r2SCAN run on W4B3 (space group C2/m) finished: shear elastic modulus = 159 GPa, elastic modulus (E) = 411 GPa
r2SCAN run on Li8Ag32AuF39 (space group P4) finished: formation enthalpy = -1.49 eV atom⁻¹
r2SCAN run on Hf2InB2 (space group P-6m2) finished: net spin moment = 0.00 Bohr magnetons per atom
r2SCAN run on FeGe16Si6O44(PO4) (space group P1) finished: ΔE vs. competing phases = 60 meV atom⁻¹
r2SCAN run on CaGeF6 (space group R-3) finished: ρ_calc = 3.28 g cm⁻³, ΔE vs. competing phases = -38 meV atom⁻¹, cohesive energy = 4.71 eV atom⁻¹
r2SCAN run on Mn3Os4Si (space group Im-3m) finished: formation enthalpy = -0.21 eV atom⁻¹
DD-RSH-CAM run on Ac2GaN3 (space group C2/c) finished: computed band gap energy E_g from DD-RSH-CAM = 2.89 eV
r2SCAN+rVV10 run on cubic boron arsenide finished: formation enthalpy = -0.12 eV atom⁻¹
HSE06 run on O3-NaRhO2 (space group R-3m) finished: V/N = 10.7 A^3/atom [experiment: volume = 10.75 Å³/atom (diffraction)]
r2SCAN run on NbMoN3 (space group Cmcm) finished: V/N = 10.2 A^3/atom
r2SCAN run on La4Ni3O10 (space group Cmce), (001) surface finished: work function Φ = 5.01 eV
r2SCAN run on BaHfGe2O7 (space group P2_1/c) finished: ρ_calc = 5.67 g cm⁻³, ΔE vs. competing phases = 17 meV atom⁻¹, cohesive energy = 5.94 eV atom⁻¹
r2SCAN+rVV10 run on beta-BaZn2As2 (space group I4/mmm), (001) surface finished: E_surf = 0.69 J m-2
r2SCAN run on CsLi4Mg2V3Si12O36 (space group C2) finished: net spin moment = 0.00 Bohr magnetons per atom
HSE06 run on Li2Ba2(O2)3 (space group P-1) finished: computed E_g = 4.59 eV
HSE06 run on CaZn2N2 (space group P-3m1) finished: net spin moment = 0.00 Bohr magnetons per atom